DFT results

compound & symmetry & system & method & result & measured \\
\hline
tetragonal Sc$_{2}$O & I4$_{1}$/amd, tetragonal & - & r²SCAN, with independent particles & imaginary refractive index k of the film at 193 nm 1.15; n$_{film}$(193 nm) 1.14 & - \\
tetragonal MnFe$_{8}$ & I4/mmm, tetragonal & (411) facet & r²SCAN & surface energy 2.50 J/m^2 & - \\
monoclinic Ag$_{2}$Au$_{9}$In & C2/m, monoclinic & - & r²SCAN & lowest principal value of ρ$_{e}$-ph at 300 K from the r2SCAN functional 6.04 μΩ·cm; ρ$_{max}$/ρ$_{min}$ over crystal directions in r2SCAN 1.22; phonon-limited electrical resistivity at 77 K from the Ziman formula 1.54 μΩ·cm; phonon-limited (1/ρ)(dρ/dT) at T = 300 K from r2SCAN 0.340 % per K; electron transport lifetime τ$_{tr}$ at 300 K (Drude model, r2SCAN) 13.5 fs; r2SCAN plasma frequency 7.27 eV & - \\
chalcopyrite CuGaTe$_{2}$ & - & temperature: 300 & r²SCAN & lattice thermal conductivity along the c axis at 300 K (BTE, r2SCAN) 11.86 W m⁻¹ K⁻¹ & thermal conductivity 7.4 W/(m K) (300 K) \\